Calculated properties

[HSE06+D3] TaOCl2 (C2/m): cell volume per atom = 19 Å3/atom
[r2SCAN] bixbyite-type Zr2ON2 (Ibca, no. 73): cell volume per atom = 13 Å3/atom
[r2SCAN] CoNi2Cu2 (I4/mmm): cell volume per atom = 11 Å3/atom
[r2SCAN] MgMoO3 (P-1, no. 2): cell volume per atom = 11 Å3/atom
[rev-vdW-DF2] anti-K2NiF4-type K4OBr2: cell volume per atom = 31 Å3/atom; vs observed: volume = 31.25 Å³/atom (diffraction)
[r2SCAN] ZnSnF6 (R-3): cell volume per atom = 13 Å3/atom; vs observed: volume = 13.55 Å³/atom (diffraction)
[r2SCAN] SrLaNi2N2 (P-4m2, no. 115): cell volume per atom = 17 Å3/atom
[PBE] CaZrNb2N4 (R-3m, no. 166): cell volume per atom = 12 Å3/atom
[r2SCAN] KSbO2 (C2/c, no. 15): cell volume per atom = 19 Å3/atom
[r2SCAN] NaCl-type thorium monosulfide: cell volume per atom = 23 Å3/atom; vs observed: volume = 22.93 Å³/atom (diffraction)
[r2SCAN] Ra2PdAu (P21/m): cell volume per atom = 35 Å3/atom
[PBE] LaNi (Cmcm): cell volume per atom = 23 Å3/atom